DFT results

BaMnO₈V₂ (C2/c), temperature: 300
functional: r2SCAN+U
remark: without scattering by spins
largest eigenvalue of κ_lat (r2SCAN+U, phonon BTE, T = 300 K): 3.17 W m-1 K-1
r2SCAN+U BTE mean phonon thermal conductivity at room temperature neglecting phonon-isotope scattering: 2.41 W m-1 K-1
κL along a at room temperature (BTE, r2SCAN+U): 1.97 W m-1 K-1
b-axis lattice thermal conductivity κl at room temperature from Boltzmann transport theory at the r²SCAN+U level: 3.17 W m-1 K-1
lattice thermal conductivity along the c axis at room temperature (BTE, r2SCAN+U): 2.08 W m-1 K-1

rock salt tin monophosphide
functional: the Boltzmann equation for a metal (on r2SCAN's electron-phonon coupling, with PBEsol's spin-orbit correction)
electron mean free path λ at room temperature (r2SCAN, with any SOC correction): 10.4 nm
phonon-limited electrical resistivity at room temperature: 9.18 uOhm cm
electrical resistivity of a square nanowire 8 nm wide at room temperature (r2SCAN, with any SOC correction): 15.8 uOhm cm
r2SCAN Drude scattering time τ of electrons at room temperature, including any SOC correction: 6.9 fs
resistivity anisotropy ρ_max/ρ_min (r2SCAN, with any spin-orbit correction): 1.00
lowest principal value of ρe-ph at room temperature from r2SCAN with any correction for spin-orbit interaction: 9.18 uOhm cm

ReTcTi₂ (Fm3̄m)
functional: r²SCAN
net magnetic moment μ: 0.00 μB/atom

Ti3Ta2C4 (P-3m1), spin-orbit: if heavy
functional: the Boltzmann equation for a metal (on r2SCAN's electron-phonon coupling, with PBEsol's spin-orbit correction)
phonon-limited electrical resistivity at room temperature: 20.62 uOhm cm
lowest principal value of ρe-ph at room temperature from r2SCAN with any correction for spin-orbit interaction: 19.95 uOhm cm
resistivity anisotropy ρ_max/ρ_min (r2SCAN, with any spin-orbit correction): 1.11
electron mean free path λ at room temperature (r2SCAN, with any SOC correction): 11.2 nm
r2SCAN Drude scattering time τ of electrons at room temperature, including any SOC correction: 18.3 fs
electrical resistivity of a square nanowire 8 nm wide at room temperature (r2SCAN, with any SOC correction): 44.2 uOhm cm

BaGe₃Pd₅ (Cmcm)
functional: anisotropic Eliashberg theory in r2SCAN
anisotropic Migdal–Eliashberg critical temperature Tc calculated with r²SCAN: 0.3 K

SrCu2O3 (Cmmm)
functional: r²SCAN
net magnetic moment μ: 0.00 μB/atom

OsTaTi₄ (C2/m)
functional: r²SCAN
remark: the magnetic order is undecided
net magnetic moment μ: 0.00 μB/atom

Ta₂Te₃ (C2/m)
functional: r2SCAN+rVV10
net magnetic moment μ: 0.00 μB/atom

KCu3Te2 (C2/m), (001) surface
functional: r2SCAN+rVV10
surface energy σ: 0.37 J m⁻²

sodium cadmium phosphate (Pnma)
functional: r²SCAN
V/N: 12.7 A^3/atom
observed: NaCdPO4 (Pna21): volume 12.71 Å³/atom (diffraction)

Dy₂MgO₆Ti (P2₁/c)
functional: r²SCAN
electronic dielectric constant: 4.49

ThTe2I2 (C2/m), gap: HSE06, wavelength: 589, thickness: 500
functional: an independent-particle absorption spectrum with spin-orbit coupling (r2SCAN, with HSE06's shift)
calculated blueshift of the optical absorption onset from the electronic band gap, spin–orbit effects included: 0.49 eV
refractive index at 589 nm including spin-orbit coupling: 2.81
optical birefringence at λ = 589 nm with spin-orbit interaction: 0.721